Compound; Space group; Case; Method; Remark; Result; experiment
Ag1 Cu3 Pd2; I4/mmm, no. 139; ordering with I4/mmm symmetry, 67% of pairs unlike; OFR2; doubtful: it includes the strain energy of another functional's geometry; E − E(P4/mmm ordering) -6.949 meV atom⁻¹; -
Ni2CuSn; Fm-3m; +2% uniaxial strain along [110]; HSE; -; theoretical band gap 0.00 eV; -
Al1 Ba2 Ir1; R3m, no. 160; -; HISS; -; "DOS near EF (about ±0.2 eV) 0.816 states/eV per atom; ⟨vF⟩ 3.023 10⁵ m/s"; -
Co16 Fe1 Ni1; C2/m, no. 12; -; HISS; -; theoretical band gap 0.00 eV; -
S1 Sn1; P4/nmm, no. 129; initially P4/nmm; r2SCAN+rVV10; -; formation energy per atom -0.43 eV/atom; S1 Sn1 (Pnma): formation enthalpy = -100 kJ/mol (298 K)
V11Co; Immm; -; GGA-PBEsol; doubtful: the average over energy may be far from the value at the Fermi level itself, and can even change the other way; DOS near EF (about ±0.4 eV) 1.262 states/eV per atom; -
Zn2In2GaGe; P1; -0.8% biaxial strain in the (001) plane; r²SCAN; -; volume 19.7 Å3/atom; -
O2 S1; Aea2, no. 41; uniaxial [100] strain of -0.8%; HSE06+D3; doubtful: two programs disagree under rev-vdW-DF2; volume 18.9 Å3/atom; unstrained O2 S1 (Aea2): volume = 18.45 Å³/atom (143 K, diffraction)
Mn1 Sn2 Ti1 Y1; I4̄m2, no. 119; -; MACE-MPA-0 (machine-learned potential); without LO-TO splitting; top zone-centre optical mode 233 cm-1; -
SrAg2Sn3; P6/mmm; -; MS0; -; DOS near EF (about ±0.2 eV) 0.332 states/eV per atom; -
Se4 Ti1 Zn2; I4̄2m, no. 121; -; SevenNet-0 (machine-learned potential); -; "second-order elastic constant C44 17.48 GPa; Poisson's ratio (Voigt–Reuss–Hill average) 0.277; longitudinal wave speed cL in a polycrystal 3.035 km/s; transverse wave speed cT in a polycrystalline solid 1.686 km/s; Debye temperature from elastic constants 189.5 K"; -
Pb4STe3; R-3m; -; GW (G0W0@r2SCAN); -; theoretical band gap 0.78 eV; -